Simulation summary

RbYIn2Cl6 (rubidium yttrium indium chloride) [R3, no. 146]
functional: r2SCAN meta-GGA
wavenumber of the lowest-lying optical phonon at the Brillouin zone centre (negative if imaginary): 33.12 cm-1
average ε∞: 3.111
orientationally averaged refractive index in the long-wavelength limit: 1.764
optical anisotropy Δn (ne − no): -0.030

ordered Hg0.5Cd0.25Zn0.25O [I-42m, no. 121]
functional: DFT (PBEsol)
density: 8.611 g/cc
mean nearest-neighbour (NN) spacing: 2.063 Å
lattice parameter along the a axis: 4.935 Å
c-axis length: 10.18 Å
average distance from the Hg site to its 4 nearest neighbors: 2.257 Å

HfAuAl intermetallic [F-43m, no. 216], +0.5% biaxial strain in the (001) plane
functional: DFT-LDA
ΔE vs. the undeformed cell: 0.632 meV/atom
average of the two in-plane principal stresses (tension taken as positive): 1.044 GPa

Rh2CuSn intermetallic [Fm-3m, no. 225], on the lattice of Rh2CuGe
functional: r2SCAN meta-GGA
wavenumber of the lowest-lying optical phonon at the Brillouin zone centre (negative if imaginary): 221.9 cm-1

VPO5 [P4/nmm, no. 129]
functional: PET-OMat-S+D3(BJ) (machine-learned potential)
average volume per atom: 11.8 Å³ per atom
experiment: VPO5 (Pnma): volume 11.87 Å³/atom (diffraction)

ordered Mg0.25Cd0.5Zn0.25Te [R3m, no. 160]
functional: DFT (PBEsol)
compression modulus: 41 GPa

AuInSn intermetallic [P42/mmc, no. 131]
functional: r2SCAN+D3(BJ)
DOS near EF (about ±0.2 eV): 0.318 states/eV per atom

Pb3SnSe4 (lead tin selenide) [R-3m, no. 166], -2% biaxial strain in the (0001) plane
functional: CHGNet 0.3.0 (machine-learned potential)
ΔE vs. the undeformed cell: 1.278 meV/atom
average of the two in-plane principal stresses (tension taken as positive): -0.329 GPa